First-principles data

- LaNiAl (P-62m), (0001)-plane biaxial strain: +1.6%: r2SCAN meta-GGA DOS near EF (about ±0.2 eV) 0.742 states/eV per atom, E(ε) − E(0) 2.520 meV/atom, half-trace of the in-plane stress tensor (compression negative) 1.108 GPa
- Hf4FeCu3 (Pmmm), (001)-plane biaxial strain: +1.6%: r2SCAN meta-GGA (remark: doubtful: a missing or small moment may come from starting with too little spin, or none) DOS near EF (about ±0.2 eV) 0.966 states/eV per atom
- Zr2FeRh (Cmmm): DFT (PBEsol) DOS near EF (about ±0.2 eV) 0.703 states/eV per atom, spin polarization near the Fermi level 30.03 %, largest atomic spin magnetic moment 0.996 Bohr magnetons
- Sc2Cr2CSi2 (C2/m), uniaxial [001] strain of +3%: mBEEF DOS near EF (about ±0.2 eV) 0.340 states/eV per atom
- CoPt3 (Pm-3m), +2% biaxial strain in the (110) plane, other dimensions held: vdW-DF-cx DOS near EF (about ±0.2 eV) 1.543 states/eV per atom, mean Fermi speed 2.964 10⁵ m/s, spin polarization near the Fermi level -43.23 %, largest atomic spin magnetic moment 1.958 Bohr magnetons, E(ε) − E(0) 21.26 meV/atom, half-trace of the in-plane stress tensor (compression negative) 11.09 GPa; vs measured: unstrained CoPt3 (Pm-3m): ordered moment 1.64 μB (for Co, polarized neutron diffraction)
- SrMgHg2In2 (P-3m1): DFT (PBEsol) DOS near EF (about ±0.2 eV) 0.433 states/eV per atom
- Pd6Cu2B (Fm-3m), (001)-plane biaxial strain: +1%: r²SCAN+rVV10 DOS near EF (about ±0.2 eV) 0.504 states/eV per atom
- HfTiW2Si4 (Pmmm): DFT (PBEsol) DOS near EF (about ±0.2 eV) 0.521 states/eV per atom
- NiAgPd2In2 (P3m1): WC DOS near EF (about ±0.2 eV) 0.447 states/eV per atom
- Co3Pt2 (P-3m1), at the lattice parameters of Co3Ni2: DFT (PBEsol) DOS near EF (about ±0.2 eV) 0.926 states/eV per atom, spin polarization near the Fermi level -4.17 %, largest atomic spin magnetic moment 1.597 Bohr magnetons, orbital moment m_orb of the most strongly magnetic element 0.054 Bohr magnetons
- HfNb2N (P4/nmm): DFT (PBEsol) (remark: doubtful: the average over energy may be far from the value at the Fermi level itself, and can even change the other way) DOS near EF (about ±0.2 eV) 0.790 states/eV per atom
- LiMgNiPb (F-43m): DFT (PBEsol) DOS near EF (about ±0.2 eV) 0.336 states/eV per atom, mean Fermi speed 7.718 10⁵ m/s, shear modulus (VRH average) 39.83 GPa, Hill Young's modulus EH 100.1 GPa, elastic constant C11 98.38 GPa, elastic constant C12 53.73 GPa
- V2Se (P4/nmm), +2.4% uniaxial strain along [001], other dimensions held: r²SCAN+D3(BJ) DOS near EF (about ±0.2 eV) 0.780 states/eV per atom, E(ε) − E(0) 2.237 meV/atom, stress along the uniaxial loading direction (positive for tension) 1.690 GPa
- SnGe3 (R3m): rSCAN DOS near EF (about ±0.2 eV) 0.034 states/eV per atom
- LuRuZn4 (F-43m): HISS+SOC (remark: doubtful: the average over energy may be far from the value at the Fermi level itself, and can even change the other way) DOS near EF (about ±0.2 eV) 0.292 states/eV per atom
- TaSn2S6 (R-3): r²SCAN+D3(BJ) DOS near EF (about ±0.2 eV) 0.222 states/eV per atom
- VMn2GaO6 (R3): DFT-LDA DOS near EF (about ±0.2 eV) 0.438 states/eV per atom, spin polarization near the Fermi level 83.52 %, largest atomic spin magnetic moment 4.006 Bohr magnetons
- Pt5NiGe3 (Amm2): DFT-LDA DOS near EF (about ±0.2 eV) 0.281 states/eV per atom
- Ti4Al3 (P6/mmm), uniaxial [11-20] strain of +2%: DFT-LDA DOS near EF (about ±0.2 eV) 0.618 states/eV per atom
- CoV2Si2 (P4/mbm): r2SCAN meta-GGA DOS near EF (about ±0.2 eV) 0.505 states/eV per atom, spin polarization near the Fermi level 36.21 %, largest atomic spin magnetic moment 0.828 Bohr magnetons
- A15 V3Pd (Pm-3n), +3.6% [110]/[001] shear strain: vdW-DF2 DOS near EF (about ±0.2 eV) 1.624 states/eV per atom
- 1T-NbS2, ε = -1.5% along [0001], all other strain components zero: HSE06+D3(BJ) DOS near EF (about ±0.2 eV) 0.464 states/eV per atom, mean Fermi speed 6.147 10⁵ m/s
- Y4LuP5 (I4/m), (001)-plane biaxial strain: +3%: HSE06 hybrid DFT DOS near EF (about ±0.2 eV) 0.036 states/eV per atom
- Ni3Te4 (R-3m), at the lattice parameters of Ni3Se4: DFT-LDA DOS near EF (about ±0.2 eV) 0.472 states/eV per atom
- PdZrF6 (R-3): r2SCAN meta-GGA DOS near EF (about ±0.2 eV) 1.060 states/eV per atom
- AgCu2SbSe4 (I-42m): PBEsol+D3(BJ) DOS near EF (about ±0.2 eV) 0.163 states/eV per atom
- MnRhAs (P-62m), uud state: DFT-LDA DOS near EF (about ±0.2 eV) 0.992 states/eV per atom, spin polarization near the Fermi level -3.22 %, largest atomic spin magnetic moment 3.122 Bohr magnetons, relative total energy (ferromagnetic start = 0) 179.0 meV per Mn atom; vs measured: MnRhAs (hexagonal Fe2P-type, P-62m): ordered moment 3.55 μB (for Mn, 6 K, neutron diffraction)
- Mo2SSe3 (Pm), at the lattice parameters of Hf2SSe3: DFT-LDA DOS near EF (about ±0.2 eV) 0.732 states/eV per atom
- AlIrLi2 (I4/mmm): SG4 (remark: doubtful) DOS near EF (about ±0.2 eV) 0.440 states/eV per atom, mean Fermi speed 6.061 10⁵ m/s
- TiAuF6 (Fm-3m): DFT (PBEsol) DOS near EF (about ±0.2 eV) 0.660 states/eV per atom
- Ta3Nb2W3 (Immm): HSE06 hybrid DFT DOS near EF (about ±0.2 eV) 0.703 states/eV per atom
- TaMo7 (P4/mmm), -2.4% uniaxial strain along [110]: BLYP (remark: doubtful) DOS near EF (about ±0.2 eV) 0.528 states/eV per atom